{"formula": "In2Al2NAs3", "sg": "P3m1", "xc": "DFT (LDA)", "cell volume per atom [Å3/atom]": 21.9}
{"formula": "MgZnTl2F6", "sg": "Fm-3m", "xc": "DFT-r2SCAN", "cell volume per atom [Å3/atom]": 13.8}
{"formula": "wurtzite MgSe", "sg": "P63mc", "case": "(11-20) in-plane biaxial strain of +0.75%", "xc": "DFT-r2SCAN", "cell volume per atom [Å3/atom]": 26.5}
{"formula": "rhombohedral HfNb3O6", "sg": "R-3", "xc": "DFT-PBEsol", "cell volume per atom [Å3/atom]": 13.7}
{"formula": "monoclinic Sb2Te2Se", "sg": "P21/m", "measured": "Sb2Te2Se (R-3m): volume = 30.32 Å³/atom (302 K, diffraction)", "xc": "DFT-r2SCAN", "cell volume per atom [Å3/atom]": 32.4}
{"formula": "Cd5S2Se3", "sg": "R3m", "xc": "rev-vdW-DF2", "cell volume per atom [Å3/atom]": 28.3}
{"formula": "BaHfAs2", "sg": "R-3m", "xc": "revTPSS", "cell volume per atom [Å3/atom]": 26.1}
{"formula": "tetragonal Ba2SeH2", "sg": "I4/mmm", "xc": "r2SCAN-L", "cell volume per atom [Å3/atom]": 24.0}
{"formula": "tetragonal LuCoIn5", "sg": "P4/mmm", "xc": "DFT-HSE06", "cell volume per atom [Å3/atom]": 21.6}
{"formula": "cubic CaLaPdGa", "sg": "F-43m", "xc": "DFT-HSE06", "cell volume per atom [Å3/atom]": 24.8}
{"formula": "monoclinic InB3N4", "sg": "Cm", "case": "(001) in-plane biaxial strain of +1%", "xc": "SevenNet-l3i5 (machine-learned potential)", "cell volume per atom [Å3/atom]": 9.2}
{"formula": "cubic Mg3Ga", "sg": "Pm-3m", "xc": "DFT-HSE06", "cell volume per atom [Å3/atom]": 20.5}
{"formula": "cubic BAs", "sg": "F-43m", "case": "+1.5% uniaxial strain along [001]", "measured": "unstrained BAs (F-43m): volume = 13.63 Å³/atom (diffraction)", "xc": "DFT (LDA)", "cell volume per atom [Å3/atom]": 13.4}
{"formula": "tetragonal Ga4GeSb2Se", "sg": "I-42m", "xc": "r2SCAN+rVV10+SOC", "cell volume per atom [Å3/atom]": 26.0}
{"formula": "PtCo3", "sg": "Pm-3m", "xc": "EAM (force field)", "cell volume per atom [Å3/atom]": 11.9}
{"formula": "Ca2ScIO6", "sg": "R3", "xc": "DFT-HSE06", "cell volume per atom [Å3/atom]": 13.2}
{"formula": "rhombohedral Sc4Au3In", "sg": "R-3m", "case": "at 3 GPa", "xc": "vdW-DF3-opt2", "cell volume per atom [Å3/atom]": 19.3}
{"formula": "MgZn2Se2Te", "sg": "Cmc21", "xc": "DFT-r2SCAN", "cell volume per atom [Å3/atom]": 25.9}
{"formula": "monoclinic NbS2Cl2", "sg": "C2/m", "measured": "volume = 21.75 Å³/atom (diffraction)", "xc": "rVV10", "cell volume per atom [Å3/atom]": 22.0}
{"formula": "orthorhombic HgAs2", "sg": "Fmmm", "xc": "rMS-RPBEl", "cell volume per atom [Å3/atom]": 25.0}
{"formula": "Al4SeS5", "sg": "P1", "xc": "r2SCAN+rVV10", "cell volume per atom [Å3/atom]": 22.1}
{"formula": "trigonal Ti3PtZn2", "sg": "P-3m1", "xc": "r2SCAN+D3(BJ)-ATM", "cell volume per atom [Å3/atom]": 15.2}
{"formula": "HfO2", "sg": "Pa-3", "measured": "HfO2 (P21/c): volume = 11.53 Å³/atom (diffraction)", "xc": "DFT-PBEsol", "cell volume per atom [Å3/atom]": 11.4}
{"formula": "NbPt", "sg": "Amm2", "case": "+1% uniaxial strain along [001]", "xc": "r2SCAN+SOC", "cell volume per atom [Å3/atom]": 16.6}